- Pd6GeSi2 (P-6, no. 174): SevenNet-l3i5 (machine-learned potential) Hill shear modulus 38.88 GPa, Young's modulus (Voigt–Reuss–Hill average) 108.3 GPa, single-crystal elastic constant C11 219.0 GPa, single-crystal elastic constant C12 148.3 GPa, single-crystal elastic constant C13 151.2 GPa, single-crystal elastic constant C33 183.0 GPa
- CaMg2P2 (P-3m1): MGGAC electron effective mass 0.44 mₑ
- Cs2TaOBrF4 (I4mm, no. 107): r2SCAN meta-GGA hole conductivity effective mass (directional harmonic mean) 1.878 mₑ
- Pb2CdSn2S5 (R-3m, no. 166), +1.5% isotropic strain within the (0001) plane: DFT (PBEsol) (remark: without LO-TO splitting) highest phonon wavenumber at q = 0 (without LO–TO splitting) 234 cm⁻¹
- CaRu2SiGe (I4mm, no. 107): HSE06 hybrid DFT calculated energy gap 0.0 eV
- LiBaGaBi2 (I-4m2, no. 119), in the unit cell of LiBaAlBi2: r2SCAN meta-GGA density of states N(E) averaged over approximately EF ± 0.2 eV 0.029 states/eV per atom
- Ga3Al2As4Sb (Imm2, no. 44): DFT (PBEsol) (remark: without LO-TO splitting) highest phonon wavenumber at q = 0 (without LO–TO splitting) 370 cm⁻¹
- Zr4CN3 (Pm, no. 6): MACE-MPA-0 (machine-learned potential) Hill shear modulus 63.98 GPa, Young's modulus (Voigt–Reuss–Hill average) 173.4 GPa, Poisson's ratio (Voigt–Reuss–Hill average) 0.355, speed of sound (longitudinal, polycrystalline) 6.780 km/s, polycrystalline transverse sound velocity 3.212 km/s, θD^el 446.2 K
- ZrO2 (Pca21), +1% biaxial strain in the (010) plane, other dimensions held: r2SCAN meta-GGA energy relative to the unstrained structure 3.184 meV/atom, direction-averaged in-plane stress σip (positive for tension) 4.351 GPa
- Mg3HgSe2Te2 (P3m1): HSE06 hybrid DFT calculated energy gap 1.4 eV
- Sn2GeSi (Cm, no. 8): mBEEF E_f 0.3 eV/atom
- Cu3TaS2Te2 (Cmm2, no. 35), at a pressure of 6 GPa: r2SCAN meta-GGA (remark: without LO-TO splitting) highest phonon wavenumber at q = 0 (without LO–TO splitting) 406 cm⁻¹
- AgLi4NBr2 (R-3m, no. 166): r2SCAN meta-GGA calculated density 3.943 g/cc, avg. NN distance rNN 2.279 Å, a-axis length 3.789 Å, lattice parameter c 31.44 Å, average distance from the Ag site to its 6 nearest neighbors 2.879 Å
- Si5Ge3 (P-43m, no. 215): Tersoff (force field) V/N 21 Å³/atom
- InGa3BBi5 (R3m, no. 160): rMS-RPBEl calculated energy gap 0.0 eV
- BaMg2AgGa (I4mm, no. 107): r2SCAN meta-GGA bulk resistivity × MFP, c direction 20.34 10⁻¹⁶ Ω m²
- Cu2TeBr6 (R-3, no. 148), -1.2% [1-100] uniaxial strain: M05 calculated energy gap 3.5 eV
- Ba2BiSbO6 (R-3), +2% biaxial strain in the (0001) plane: r2SCAN meta-GGA static relative permittivity 35
- LiBeP (P4/nmm), -0.75% uniaxial strain along [001]: PET-OMAD-S (machine-learned potential) lattice thermal conductivity at 300 K, averaged over x, y and z 10.71 W/m-K, in-plane (⊥ c) lattice thermal conductivity at 300 K 12.96 W/m-K, c-axis component of the lattice thermal conductivity tensor at 300 K 6.223 W/m-K, isotopically pure lattice thermal conductivity κ_pure at 300 K, averaged over x, y and z 10.84 W/m-K
- hcp zinc, initial structure: hcp: DFT (PBEsol) resistivity ρ at 300 K 5 μΩ-cm [lab value: resistivity 5.9 μΩ cm (polycrystal, 293 K, handbook value)]
- Pb2AlTaO6 (Fm-3m, no. 225): DFT-LDA Hill shear modulus 104.7 GPa, Young's modulus (Voigt–Reuss–Hill average) 268.0 GPa, single-crystal elastic constant C11 326.0 GPa, single-crystal elastic constant C12 141.9 GPa, single-crystal elastic constant C44 114.0 GPa
- LaCoNiGa5 (Imm2, no. 44): SG4 density of states N(E) averaged over approximately EF ± 0.4 eV 0.425 states/eV per atom
- BaZnOPo (P63mc): DFT (PBEsol) θD^el 196.8 K
- PtIr2Si4 (R-3m, no. 166), at a pressure of 3 GPa: rev-vdW-DF2 V/N 15 Å³/atom
- YTaC2 (R-3m): DFT (PBEsol) density of states N(E) averaged over approximately EF ± 0.2 eV 0.171 states/eV per atom, mean Fermi speed 5.166 10⁵ m/s, Hill shear modulus 161.8 GPa, Young's modulus (Voigt–Reuss–Hill average) 391.6 GPa, single-crystal elastic constant C11 433.7 GPa, single-crystal elastic constant C12 105.8 GPa
- CuGeF6 (P-1, no. 2): DFT (PBEsol) lowest zone-center optical phonon frequency (negative if imaginary) 102.4 cm⁻¹
- CuHg2BS4 (I-4, no. 82), +0.75% [100] uniaxial strain: HSE06 hybrid DFT calculated energy gap 1.3 eV
- PtTe (R-3m, no. 166), -0.8% isotropic strain within the (0001) plane: r2SCAN+rVV10 density of states N(E) averaged over approximately EF ± 0.2 eV 0.438 states/eV per atom, mean Fermi speed 8.349 10⁵ m/s
- titanium (Ti) (Fddd, no. 70): r2SCAN meta-GGA V/N 17 Å³/atom [lab value: Ti (P63/mmc): volume 17.66 Å³/atom (diffraction)]
- dititanium nitride (Ti2N) (R-3m, no. 166): OFR2 V/N 12 Å³/atom [lab value: Ti2N (I41/amd): volume 12.58 Å³/atom (diffraction)]
- Sr2PtAl2Ga (P-6m2, no. 187): r2SCAN meta-GGA V/N 26 Å³/atom
- In6Te3Se2S (P1, no. 1): PBEsol+D3 (remark: doubtful: it includes the strain energy of another functional's geometry) mixing energy relative to In2TeSe and In2TeS in the Cm structure -0.068 meV/atom